* Pd3InSn2 (#191), P6/mmm-ordered, unlike-pair fraction 60%: DFT-r2SCAN a 5.655 angstrom, unit-cell edge length c 4.437 angstrom, ρ_calc 9.074 g/cm3, average nearest-neighbor distance 2.767 angstrom
* Nb2MoO8 (#35), under 7.5 GPa: DFT-r2SCAN a 3.734 angstrom, unit-cell edge length b 20.40 angstrom, unit-cell edge length c 3.875 angstrom, ρ_calc 4.609 g/cm3, average nearest-neighbor distance 1.838 angstrom, distance from molybdenum to the closest atom in its first coordination shell 1.712 angstrom
* Ru3PtAl4 (#166), biaxial ε∥ = -0.75%, (0001) plane: DFT-r2SCAN a 4.196 angstrom, unit-cell edge length c 20.85 angstrom, ρ_calc 9.498 g/cm3, average nearest-neighbor distance 2.548 angstrom, distance from ruthenium to the closest atom in its first coordination shell 2.535 angstrom, longest Ru–neighbour distance in the first coordination sphere 3.013 angstrom
* AgCd2GaS4 (Pmn21), -4.5% biaxial strain in the (001) plane: DFT-r2SCAN a 7.808 angstrom, unit-cell edge length b 6.617 angstrom, unit-cell edge length c 6.908 angstrom, ρ_calc 4.938 g/cm3, average nearest-neighbor distance 2.347 angstrom, distance from sulfur to the closest atom in its first coordination shell 2.254 angstrom [lab value: AgCd2GaS4 (Pmn21): a = 8.139, b = 6.939, c = 6.601 Å (on the paper's own axes); unstrained AgCd2GaS4 (orthorhombic, Pmn21): density = 4.7557 g/cm³ (X-ray density)]
* Hf2TaS2Se4 (P3m1): r²SCAN+rVV10 a 3.625 angstrom, unit-cell edge length c 18.34 angstrom, ρ_calc 7.300 g/cm3, average nearest-neighbor distance 2.586 angstrom, distance from sulfur to the closest atom in its first coordination shell 2.510 angstrom, longest S–neighbour distance in the first coordination sphere 2.525 angstrom
* Sn2SiGeO8 (#51): DFT-HSE06 a 6.332 angstrom, unit-cell edge length b 2.988 angstrom, unit-cell edge length c 12.96 angstrom, ρ_calc 6.313 g/cm3, average nearest-neighbor distance 1.874 angstrom
* Fe4Co4PtNi (#38): DFT-PBEsol a 3.513 angstrom, unit-cell edge length b 3.580 angstrom, unit-cell edge length c 17.87 angstrom, ρ_calc 10.54 g/cm3, average nearest-neighbor distance 2.476 angstrom, distance from iron to the closest atom in its first coordination shell 2.453 angstrom
* CaMg2La (Fm-3m): DFT-PBEsol a 7.835 angstrom, ρ_calc 3.143 g/cm3, average nearest-neighbor distance 3.393 angstrom